DFT results

DFT-PBEsol predicts that Zr3TiO8 [P-43m] (at 5 gigapascals) has a calculated E_gap of 3.45 eV.

hybrid DFT (HSE06) predicts that ZrCrNi4Te6 [Pm] (remark: doubtful) has a calculated E_gap of 0.00 eV.

As measured, unstrained NbTe2 (C2/m) has a band gap of 0 eV (a metal, no gap). DFT-PBEsol gives monoclinic NbTe2 [C2/m] (biaxially strained by -1.5% in the (100) plane, cell otherwise fixed) a calculated E_gap of 0.00 eV.

DFT (r2SCAN) predicts that Sn2Cd3Se2Te3 [Imm2] has a calculated E_gap of 0.00 eV.

DFT (r2SCAN) predicts that Tl2SeCl4Br2 [I4/mmm] (-1.5% biaxial strain in the (001) plane) has a calculated E_gap of 2.25 eV.

DFT-PBEsol predicts that BeMg2SeTe2 [Imm2] (biaxial ε_∥ = +1.2%, (010) plane) has a calculated E_gap of 1.69 eV.

When BaAl2B2O7 (R32) is measured, the optical gap is 6.19 eV. HSEsol predicts that BaAl2B2O7 [Cmcm] has a calculated E_gap of 6.85 eV.

OFR2 gives TaPt4S6Se4 [P3m1] a calculated E_gap of 0.00 eV.

DFT (r2SCAN) predicts that Pb2SiO4 [Pnma] has a calculated E_gap of 3.63 eV.

hybrid DFT (HSE06) gives Ba2SiO4 [P21/m] (-3.6% biaxial strain in the (100) plane) a calculated E_gap of 6.22 eV.

PBEsol+DMFT gives WRuNi2Ge2 [P4mm] a calculated E_gap of 0.00 eV.

Experimentally, unstrained BaNb2O6 (C2221) has a band gap of 3.77 eV (powder, diffuse reflectance). TPSSh gives BaNb2O6 [Pmma] (-0.8% biaxial strain in the (010) plane) a calculated E_gap of 2.80 eV.